DFT results

- La5Sb3 (space group P63/mcm): DFT (r2SCAN) B0 55 GPa
- NaCl-type GaTe: r2SCAN+rVV10 ρ 6.63 g/cm3, ΔE vs. competing phases 185 meV per atom, cohesive energy (E_coh) 3.00 eV/atom, N(EF) 0.36 per eV per atom [expt.: GaTe (monoclinic, C2/m): density 5.44 g/cm³]
- NaBa7(O2)8 (space group I4mm): DFT-PBEsol (remark: the magnetic order is undecided) largest site-resolved magnetic moment 0.06 μB, Js 0.03 T, magnitude of the spin polarization at the Fermi level 70 %, energy change from FM to the most stable non-FM ordering 1 meV per magnetic atom
- orthorhombic Ca2Sn: DFT (r2SCAN) formation energy from the elements -0.77 eV/atom
- MgMo2O7 (space group P21/c): r2SCAN+U atomic volume 15.8 Å^3/atom [expt.: volume 15.68 Å³/atom (diffraction)]
- L12 Fe3Ni (space group Pm-3m): DFT (r2SCAN) largest site-resolved magnetic moment 2.94 μB, Js 2.29 T, magnitude of the spin polarization at the Fermi level 74 %, energy change from FM to the most stable non-FM ordering 110 meV per magnetic atom
- Zn32Ta15VO72 (space group P3), gap: HSE06: the Bethe-Salpeter equation (on r2SCAN's bands) S1 exciton binding energy (BSE) 1.073 eV, exciton singlet–triplet splitting 256.9 meV
- Zr2TiN (space group R-3m): DFT (r2SCAN) ρ 5.96 g/cm3, ΔE vs. competing phases 159 meV per atom, cohesive energy (E_coh) 6.13 eV/atom, N(EF) 0.58 per eV per atom
- ilmenite-type NaBiO3(01-12): r2SCAN+rVV10 VBM depth below vacuum (semi-local functional) 7.36 eV, semilocal EA 5.64 eV
- Mg3CdS4 (space group P-43m), Sb at the S position: the study of a defect (r2SCAN, against HSE06's band edges) defect formation enthalpy at mid-gap EF under the growth conditions most favourable to the defect 2.58 eV
- Ge8Si15CS48(010) (space group P1): DFT (r2SCAN) γ_surf 0.37 J m-2
- HgZn7In16O32 (space group P-43m): r2SCANh total magnetic moment per atom 0.00 μB per atom